First-principles data

TaNbSi₂C₄ (P3m1), biaxial ε∥ = -4.5%, (101̄0) plane
functional: DFT (r2SCAN)
remark: without LO-TO splitting
maximum zone-center phonon frequency (no LO-TO splitting): 826 1/cm

Ti₃Cu₂ (I4/mmm), at the lattice parameters of Zr₃Cu₂
functional: DFT (r2SCAN)
remark: without LO-TO splitting
maximum zone-center phonon frequency (no LO-TO splitting): 174 1/cm

NbCu₂Ag (P4/mmm)
functional: hybrid DFT (HSE06)
remark: without LO-TO splitting
maximum zone-center phonon frequency (no LO-TO splitting): 213 1/cm

Mg2PdPtH8 (C2/m)
functional: PET-MAD-S 1.6 (machine-learned potential)
remark: without LO-TO splitting
maximum zone-center phonon frequency (no LO-TO splitting): 2216 1/cm

Ni₂Te (Cmcm), biaxially strained by +1.5% in the (010) plane, cell otherwise fixed
functional: rVV10
remark: without LO-TO splitting
maximum zone-center phonon frequency (no LO-TO splitting): 250 1/cm

zinc-blende beryllium telluride
functional: DFT (PBEsol)
remark: without LO-TO splitting
maximum zone-center phonon frequency (no LO-TO splitting): 472 1/cm
experiment: BeTe (F-43m): highest zone-centre phonon = 461 cm⁻¹ (film, Raman scattering)

InGa₃Te₃Se (P3m1), biaxial ε∥ = +0.75%, (0001) plane
functional: PET-OMat-S+D3(BJ) (machine-learned potential)
remark: without LO-TO splitting
maximum zone-center phonon frequency (no LO-TO splitting): 276 1/cm

chalcopyrite BeSiP₂
functional: PET-OMAD-S (machine-learned potential)
remark: without LO-TO splitting
maximum zone-center phonon frequency (no LO-TO splitting): 601 1/cm

alpha-B (R-3m)
functional: PET-OMAD-S (machine-learned potential)
remark: without LO-TO splitting
maximum zone-center phonon frequency (no LO-TO splitting): 1144 1/cm

AlGaV₂O₈ (Cm)
functional: DFT (r2SCAN)
remark: without LO-TO splitting
maximum zone-center phonon frequency (no LO-TO splitting): 975 1/cm

Co₂NbSi₂ (I4/mmm)
functional: hybrid DFT (HSE06)
remark: without LO-TO splitting
maximum zone-center phonon frequency (no LO-TO splitting): 561 1/cm

PbZnSe₂ (Pmn2₁)
functional: DFT (r2SCAN)
remark: without LO-TO splitting
maximum zone-center phonon frequency (no LO-TO splitting): 222 1/cm

molybdenum diphosphide (MoP₂) (Cmc2₁), biaxial ε∥ = +2%, (100) plane
functional: DFT (PBEsol)
remark: without LO-TO splitting
maximum zone-center phonon frequency (no LO-TO splitting): 499 1/cm

MgCuO₂ (Cmme), -1.5% uniaxial deformation along [010]
functional: DFT (PBEsol)
remark: without LO-TO splitting
maximum zone-center phonon frequency (no LO-TO splitting): 567 1/cm

Hg2Zn4Se3Te3 (P3m1)
functional: DFT (r2SCAN)
remark: without LO-TO splitting
maximum zone-center phonon frequency (no LO-TO splitting): 222 1/cm

PdCuSb₂ (P3̄m1)
functional: PET-OMAD-S (machine-learned potential)
remark: without LO-TO splitting
maximum zone-center phonon frequency (no LO-TO splitting): 220 1/cm

In2TaAlB8 (P6/mmm)
functional: DFT (PBEsol)
remark: without LO-TO splitting
maximum zone-center phonon frequency (no LO-TO splitting): 866 1/cm

BaAlGaSe₄ (Ama2), +3% strain along the [001] axis, no transverse cell relaxation
functional: DFT (PBEsol)
remark: without LO-TO splitting
maximum zone-center phonon frequency (no LO-TO splitting): 373 1/cm

Ag₂Au (I4/mmm), biaxially strained by +3% in the (001) plane, cell otherwise fixed
functional: DFT (PBEsol)
remark: without LO-TO splitting
maximum zone-center phonon frequency (no LO-TO splitting): 138 1/cm

quaternary Heusler MnCoNiSn, biaxially strained by +1% in the (001) plane, cell otherwise fixed
functional: DFT (r2SCAN)
remark: without LO-TO splitting
maximum zone-center phonon frequency (no LO-TO splitting): 227 1/cm

ZrMoSi (Fmmm)
functional: PET-OMAD-S (machine-learned potential)
remark: without LO-TO splitting
maximum zone-center phonon frequency (no LO-TO splitting): 419 1/cm

CuBiS2 (Pnma), -2.4% uniaxial strain along [001]
functional: DFT (PBEsol)
remark: without LO-TO splitting
maximum zone-center phonon frequency (no LO-TO splitting): 326 1/cm

MgHg₃SeTe₃ (R3m)
functional: DFT (PBEsol)
remark: without LO-TO splitting
maximum zone-center phonon frequency (no LO-TO splitting): 236 1/cm

carbon (C) (Fd3̄m)
functional: DFT (r2SCAN)
remark: without LO-TO splitting
maximum zone-center phonon frequency (no LO-TO splitting): 1323 1/cm
experiment: highest zone-centre phonon = 1332.3 cm⁻¹ (diamond, Raman)